{"compound": "In₂Si", "space_group": "P2₁/m", "method": "r2SCAN", "formation energy from the elements [eV per atom]": 0.03}
{"compound": "MgB6H5", "space_group": "Imma", "system": "(013) surface", "method": "r2SCAN", "surface energy σ [J/m2]": 0.28}
{"compound": "V₆CSb₂Te₂", "space_group": "R3̄m", "system": "(022̄1) surface", "method": "PBEsol", "vacuum work function [eV]": 4.01}
{"compound": "Ag₃O", "space_group": "P3̄m1", "experiment": "Ag3O (P-31m): volume = 15.16 Å³/atom (diffraction)", "method": "r2SCAN", "volume per atom [Å^3/atom]": 14.9}
{"compound": "perovskite VHoO₃", "method": "r²SCAN+U", "bulk modulus [GPa]": 203}
{"compound": "Zr2Mn3Si", "space_group": "P63/mmc", "system": "double counting: fixed, bands: r2scan, kelvin: 600", "method": "r²SCAN+DMFT at 600 K with a fixed double counting, paramagnetic", "charge gap of the paramagnetic DMFT solution [eV]": 0.0, "DMFT persistent local moment [μB]": 1.24, "instantaneous on-site magnetic moment m_inst (DMFT) [μB]": 2.39}
{"compound": "Ir₁₂MnMo₃", "space_group": "P6̄m2", "method": "r2SCAN", "formation energy from the elements [eV per atom]": -0.33}
{"compound": "Ruddlesden–Popper FeSr₂O₃F", "method": "r²SCAN+U", "crystallographic density Dx [g/cc]": 5.04, "formation energy with respect to competing phases [meV/atom]": 3}
{"compound": "Ga₂InGe₃", "space_group": "Imm2", "method": "r2SCAN", "volume per atom [Å^3/atom]": 23.1}
{"compound": "ZrAsP", "space_group": "P4/nmm", "method": "r²SCAN+rVV10", "calculated Eg [eV]": 0.00}
{"compound": "SrV4N4", "space_group": "I4/m", "method": "r2SCAN", "formation energy from the elements [eV per atom]": -1.19}
{"compound": "ordered PtHg₀.₅Cd₀.₅", "space_group": "P4/mmm", "method": "r2SCAN", "shear modulus μ [GPa]": 45, "tensile modulus [GPa]": 125}